Simulation summary

- L10 FePt, 1.5 GPa: DFT (LDA) volume 13.0 Å³/atom; vs experimental value: FePt (P4/mmm) at ambient pressure: volume 13.70 Å³/atom (diffraction)
- Te1 Zn1, uniaxial strain ε = +1.6% along [001]: bond-order (force field) volume 27.5 Å³/atom; vs experimental value: unstrained Te1 Zn1 (F-43m): volume 28.22 Å³/atom (diffraction)
- Ca1 Mg1 N2 Zn1 (P2/c, monoclinic): MACE-MPA-0 (machine-learned potential) volume 12.9 Å³/atom
- Mg1 O1 (P42/mnm, tetragonal): SevenNet-l3i5+D3(BJ) (machine-learned potential) volume 12.4 Å³/atom; vs experimental value: Mg1 O1 (Fm-3m): volume 9.34 Å³/atom (diffraction)
- millerite (NiS) (R3m, rhombohedral): DFT (LDA) volume 12.8 Å³/atom; vs experimental value: volume 13.96 Å³/atom (diffraction)
- ordered Sn0.1Si0.4Ge0.5 (Cm, monoclinic): DFT (LDA) volume 21.7 Å³/atom
- As1 Sb1 Si1 Zn1 (R3m, rhombohedral), -1% (0001) biaxial strain: SevenNet-l3i5 (machine-learned potential) volume 24.9 Å³/atom
- Cr3 Mo4 N8 Ti1 (P3m1, trigonal), 2 GPa: MACE-MPA-0 (machine-learned potential) volume 9.4 Å³/atom
- C4 Co1 Sc3 (Immm, orthorhombic): DFT-PBE volume 11.1 Å³/atom; vs experimental value: volume 11.11 Å³/atom (293 K, diffraction)
- Si4 Ta1 Ti2 Zr1 (Pmmm, orthorhombic), 4 GPa: DFT-PBEsol volume 14.9 Å³/atom
- La2FeAlO6 (R-3), -0.5% biaxial strain in the (0001) plane: MACE-MPA-0 (machine-learned potential) volume 11.8 Å³/atom
- In2 O1 (Pn-3m, cubic): DFT-PBE volume 22.4 Å³/atom
- Al1 O3 Sc1 (R32, rhombohedral): PET-OMat-S (machine-learned potential) volume 10.3 Å³/atom; vs experimental value: Al1 O3 Sc1 (Pnma): volume 9.30 Å³/atom (293 K, diffraction)
- Pb1 Sc2 Zn1 (P4/mmm, tetragonal): PET-OMat-S (machine-learned potential) volume 21.7 Å³/atom
- ordered Mg0.5Zn0.5O (P3m1, trigonal), ordered P3m1 structure with 50% unlike-atom pairs: PBEsol+D3 volume 11.7 Å³/atom
- Ag3 Sb1 (Pmmn, orthorhombic), +2% (010) biaxial strain: DFT-PBE volume 20.3 Å³/atom; vs experimental value: unstrained Ag3 Sb1 (Pmmn): volume 19.03 Å³/atom (diffraction)
- B1 N1 (P-6m2, hexagonal), +1% (0001) biaxial strain: r2SCAN+rVV10 volume 8.9 Å³/atom; vs experimental value: unstrained B1 N1 (F-43m): volume 5.91 Å³/atom (diffraction)
- BaPbHf2O6 (P4/mmm): MACE-MPA-0+D3(BJ) (machine-learned potential) volume 14.4 Å³/atom
- Be1 Se1 Te1 Zn1 (P3m1, trigonal): DFT-r2SCAN volume 22.7 Å³/atom
- C15 RbBi2, +2% (001) biaxial strain: PET-OMat-S (machine-learned potential) volume 38.8 Å³/atom
- stishovite (SiO2) (P42/mnm, tetragonal): MACE-MPA-0 (machine-learned potential) volume 8.1 Å³/atom; vs experimental value: volume 7.77 Å³/atom (diffraction)
- ZnSn3O4 (P4mm): PBE+D3(BJ) volume 17.2 Å³/atom
- Au3 Zn1 (Pm-3m, cubic): DFT-PBE volume 17.1 Å³/atom; vs experimental value: Au3 Zn1 (Cmce): volume 16.26 Å³/atom (diffraction)
- Bi1 Ga1 Ge1 Se4 (I-4m2, tetragonal), 1 GPa: DFT-PBE volume 24.9 Å³/atom